Q: What does LAK give for Ba2YGaTe5 (barium yttrium gallium telluride) in No. 36?
A: The calculated band-gap energy is 0.93 eV.
When Ba2YGaTe5 (Cmc21) is measured, the band gap is 1.08 eV (powder, diffuse reflectance).